1. CaYPd6Au4 [Immm, No. 71]: DFT (PBEsol) K0 141 GPa
2. KNaTa2O6 [Fm-3m, No. 225]: DFT (PBEsol) K0 206 GPa
3. Cs3RbAuI2Cl [Pm, No. 6]: SevenNet-l3i5+D3(BJ) (machine-learned potential) K0 11 GPa
4. AuNiS2 [R-3m]: SevenNet-l3i5 (machine-learned potential) K0 99 GPa
5. Ga2Al2B2Sb5P [C2, No. 5]: MACE-MPA-0 (machine-learned potential) K0 67 GPa
6. Zr2Pt2GeSn [R3m]: PET-MAD-S 1.6 (machine-learned potential) K0 134 GPa
7. ScCu3Ga2O6 [P-3m1, No. 164]: PET-MAD-S 1.6 (machine-learned potential) K0 160 GPa
8. LaAuCo2 [R3m, No. 160]: DFT (PBEsol) K0 101 GPa
9. Rb2SrMgSb2 [P-4m2, No. 115]: DFT (PBEsol) K0 20 GPa
10. SrH2 [Fm-3m, No. 225]: PET-OMAD-S (machine-learned potential) K0 36 GPa [experiment: SrH2 (P63/mmc): bulk modulus 42.4 GPa (extrapolated to zero pressure from above about 7 GPa, at room temperature, by x-ray diffraction under compression, on a powder)]
11. Mo2BSn [P63/mmc]: PET-OMat-S (machine-learned potential) K0 155 GPa
12. Hg2MgSe2Te [Immm]: DFT (PBEsol) K0 63 GPa
13. NiPdZn2As2 [P-4m2]: HSE06 hybrid DFT K0 116 GPa
14. Ag2Cd2I3Cl3 [Cm, No. 8]: r2SCAN meta-GGA K0 22 GPa
15. TlSe-type KInS2: DFT (PBEsol) K0 27 GPa
16. ZrV3B4 [Pmm2, No. 25]: DFT (PBEsol) K0 245 GPa